Calculated properties

ScLa$_2$Y (I-4m2)
functional: PBEsol
remark: doubtful
resistivity from phonons at 300 K (in the basal plane): 143.9 μΩ cm
resistivity from phonons at 300 K (along c): 173.0 μΩ cm
electron-phonon coupling constant λ: 2.056
electrons' mean free path at 300 K: 0.839 nm

ZrRhPdAl (I-4m2)
functional: PBEsol
remark: doubtful
resistivity from phonons at 300 K (in the basal plane): 58.79 μΩ cm
resistivity from phonons at 300 K (along c): 35.13 μΩ cm
electron-phonon coupling constant λ: 0.185
electrons' mean free path at 300 K: 11.13 nm

ZrNiZnAl (P-3m1), constrained to the ZrNiAuAl lattice
functional: PBEsol
resistivity from phonons at 300 K (in the basal plane): 80.45 μΩ cm
resistivity from phonons at 300 K (along c): 78.60 μΩ cm
electron-phonon coupling constant λ: 0.466
electrons' mean free path at 300 K: 4.101 nm

Au2InAl3 (P-4m2)
functional: r²SCAN
resistivity from phonons at 300 K (in the basal plane): 6.702 μΩ cm
resistivity from phonons at 300 K (along c): 7.650 μΩ cm
electron-phonon coupling constant λ: 0.367
electrons' mean free path at 300 K: 17.39 nm

HfPt$_6$Ga (P4/mmm)
functional: r²SCAN
resistivity from phonons at 300 K (in the basal plane): 30.38 μΩ cm
resistivity from phonons at 300 K (along c): 29.14 μΩ cm
electron-phonon coupling constant λ: 0.313
electrons' mean free path at 300 K: 6.553 nm

Hf$_3$N$_2$ (R3m)
functional: PBEsol
resistivity from phonons at 300 K (in the basal plane): 95.48 μΩ cm
resistivity from phonons at 300 K (along c): 78.97 μΩ cm
electron-phonon coupling constant λ: 0.802
electrons' mean free path at 300 K: 2.742 nm

LaIrP (I41md)
functional: r²SCAN
resistivity from phonons at 300 K (in the basal plane): 104.2 μΩ cm
resistivity from phonons at 300 K (along c): 102.4 μΩ cm
electron-phonon coupling constant λ: 0.829
electrons' mean free path at 300 K: 2.087 nm
experimental value: electron–phonon coupling constant 0.67 (by McMillan's formula, review quoting the group's 2014 measurements)

CdAg (R-3m)
functional: PBEsol
resistivity from phonons at 300 K (in the basal plane): 4.101 μΩ cm
resistivity from phonons at 300 K (along c): 3.875 μΩ cm
electron-phonon coupling constant λ: 0.269
electrons' mean free path at 300 K: 23.90 nm
experimental value: CdAg (Pm-3m): resistivity 6.6 μΩ cm (298 K)

MoAgGa2 (P4/mmm)
functional: r²SCAN
resistivity from phonons at 300 K (in the basal plane): 26.27 μΩ cm
resistivity from phonons at 300 K (along c): 20.92 μΩ cm
electron-phonon coupling constant λ: 0.599
electrons' mean free path at 300 K: 7.003 nm

TaW3Mo3Al (R3)
functional: r²SCAN
resistivity from phonons at 300 K (in the basal plane): 53.68 μΩ cm
resistivity from phonons at 300 K (along c): 53.61 μΩ cm
electron-phonon coupling constant λ: 0.976
electrons' mean free path at 300 K: 2.245 nm

V$_2$CO (R3m)
functional: r²SCAN
remark: doubtful
resistivity from phonons at 300 K (in the basal plane): 54.44 μΩ cm
resistivity from phonons at 300 K (along c): 123.5 μΩ cm
electron-phonon coupling constant λ: 1.416
electrons' mean free path at 300 K: 1.296 nm

ZrW2Mo2C5 (P3m1), on the lattice of TaW2Mo2C5
functional: r²SCAN
resistivity from phonons at 300 K (in the basal plane): 20.06 μΩ cm
resistivity from phonons at 300 K (along c): 75.66 μΩ cm
electron-phonon coupling constant λ: 0.505
electrons' mean free path at 300 K: 8.705 nm